DFT results

Ag2Au2Ti3Zr5 (#44) | PET-OMat-S (machine-learned potential) | volume 19.9 Å³ per atom
Pb8Se3S3 (C2/m) | HSE06 | volume 28.5 Å³ per atom
Ta3WRu2 (P4/mmm) | PET-MAD-S 1.6 (machine-learned potential) | volume 16.2 Å³ per atom
Au2InSb (#166) | PET-MAD-S 1.6 (machine-learned potential) | volume 22.8 Å³ per atom
Al3Cu2CoZrScLi (#6) | r2SCAN+rVV10 | volume 15.6 Å³ per atom
Al6IrCo5Ta4 (#42) | PBEsol | volume 13.7 Å³ per atom
Ni4Cu2Pt (#2) | EAM (force field) | volume 11.3 Å³ per atom
calcium nitride hydride (#166) | r2SCAN+rVV10 | volume 15.8 Å³ per atom; vs experiment: Ca2NH (Fd-3m): volume = 16.28 Å³/atom (293 K, diffraction)
Zn2MgN2 (#164) | r2SCAN+D3(BJ) | volume 10.7 Å³ per atom
Cu5Co (#6) | PET-OMat-S (machine-learned potential) | volume 11.7 Å³ per atom
InTi4MgN2 (#187) | PBEsol | volume 14.2 Å³ per atom
TeOSe (P21/m) | HSE06+D3 | volume 21.4 Å³ per atom
Ga3BN4 (#215) | PBEsol+D3 | volume 10.0 Å³ per atom
AlLiSi2O6 (#15) | r2SCAN+D3(BJ) | volume 9.6 Å³ per atom; vs experiment: volume = 9.76 Å³/atom (298 K, diffraction)
CaBa2S3 (#71) | r2SCAN | volume 29.8 Å³ per atom
InAl2Sb3 (Imm2) | PBEsol | volume 31.0 Å³ per atom